Computed values

Task: estimate the hybrid DFT (HSE06) result for Pb3AsO4F3 (P1).
Answer: calculated VBM–CBM gap 5.0 eV

Task: estimate the DFT (r2SCAN) result for Hf4CO (Cmmm, No. 65).
Answer: electronic density of states near the Fermi level (within about 0.2 eV) 0.416 states/eV per atom

Q: What does DFT-PBEsol give for Zr2SnB (R-3m)?
A: The formation energy per atom is -0.6 eV/atom.

Q: What does MGGAC give for AuAs3O8 (C2/m)?
A: The calculated VBM–CBM gap is 1.0 eV.

Task: estimate the DFT (r2SCAN) result for AuAl3In2Se8 (P-4) (on the lattice of AgAl3In2Se8).
Answer: onset energy of strong light absorption (abs. coeff. 10/μm) 2.689 eV, R at 589 nm 23.06 %, refractive index at 589 nm 2.835, 589 nm extinction coefficient 0.177, refractive index at 193 nm 2.409 and 193 nm extinction coefficient 1.878

Task: estimate the DFT-PBEsol result for NbTaCs6Se8 (P-43m, No. 215).
Answer: calculated Eg^dir 2.057 eV

Q: What does r²SCAN+D3(BJ) give for Re2Nb2S5Te3 (P3m1, No. 156) ((0001) plane strained biaxially by -2%)?
A: The a-axis length is 3.304 Å, the unit-cell parameter c is 25.46 Å, the mass density is 7.598 g/cc, the mean nearest-neighbour distance is 2.529 Å, the shortest Re–neighbor distance in the first coordination shell is 2.366 Å and the maximum first-shell Re–neighbour separation r_max is 2.700 Å.

Task: estimate the hybrid DFT (HSE06) result for AlGaBSb3 (Cm, No. 8) (P1-ordered, unlike-pair fraction 57%).
Answer: energy relative to the Cm ordering 27.78 meV atom⁻¹

Q: What does DFT-PBEsol give for V4Si2CN (P-3m1, No. 164)?
A: The wavenumber of the lowest-lying optical phonon at the Brillouin zone centre (negative if imaginary) is 124.9 cm⁻¹.

Task: estimate the DFT (r2SCAN) result for PbSnTe2 (P4/mmm).
Answer: volume per atom 34 Å³ per atom

Task: estimate the r²SCAN+D3(BJ) result for Sn3TiSSe7 (Pm, No. 6).
Answer: R at 589 nm 30.81 %, refractive index at 589 nm 3.225, 589 nm extinction coefficient 0.891, refractive index at 193 nm 2.000 and 193 nm extinction coefficient 2.302

Q: What does DFT-PBEsol give for Fe2Nb (Fd-3m, No. 227)?
A: The incompressibility is 209 GPa.

Q: What does r²SCAN+rVV10 give for Mn2Ga2S5 (P-3m1) (spins alternating (11-20) planes)?
A: The magnetic moment is 0.0 Bohr magnetons per atom.

In the lab, LuAsO4 (I41/amd) shows a volume of 12.53 Å³/atom (diffraction).
Q: What does hybrid DFT (HSE06) give for LuAsO4 (P21/c)?
A: The volume per atom is 11 Å³ per atom.

Q: What does hybrid DFT (HSE06) give for RbIBr2 (R-3m) (on the lattice of KIBr2)?
A: The calculated VBM–CBM gap is 3.0 eV.

As measured, Mo2AgLuO8 (scheelite-type, I41/a) at ambient pressure has a band gap of 3.08 eV.
Task: estimate the hybrid DFT (HSE06) result for Mo2AgLuO8 (P-3m1, No. 164) (under 10 GPa).
Answer: calculated VBM–CBM gap 4.4 eV

Task: estimate the PET-MAD-S 1.6 (machine-learned potential) result for AlInS3 (P63/mmc, No. 194) (remark: without LO-TO splitting).
Answer: highest-frequency Γ mode without LO–TO splitting 455 cm⁻¹

Task: estimate the DFT (r2SCAN) result for Ir2Ni2Cu2AlGa5 (I4mm).
Answer: a-axis length 4.237 Å, unit-cell parameter c 17.35 Å, mass density 10.71 g/cc, mean nearest-neighbour distance 2.542 Å, shortest Ni–neighbor distance in the first coordination shell 2.498 Å and maximum first-shell Ni–neighbour separation r_max 2.996 Å

Task: estimate the DFT-PBEsol result for Ag3Cd (C2/m, No. 12).
Answer: volume per atom 17 Å³ per atom

Task: estimate the hybrid DFT (HSE06) result for Nb4Hf3N7 (C2/m, No. 12).
Answer: volume per atom 11 Å³ per atom

Q: What does DFT-PBEsol give for CrCaO4 (Imma, No. 74)?
A: The electron band mass is 2.44 m_0.

Task: estimate the PET-OMat-S (machine-learned potential) result for ZnHfMg (P4/nmm, No. 129) (remark: without LO-TO splitting).
Answer: highest-frequency Γ mode without LO–TO splitting 250 cm⁻¹

Q: What does WC give for InHfLu (P4/nmm, No. 129)?
A: The electronic density of states near the Fermi level (within about 0.2 eV) is 0.867 states/eV per atom.

Task: estimate the DFT (r2SCAN) result for MgC2 (P42/mnm, No. 136) ((100) plane strained biaxially by +3%).
Answer: total energy per atom referenced to zero strain 4.962 meV atom⁻¹ and mean in-plane normal stress in the tension-positive convention 2.094 GPa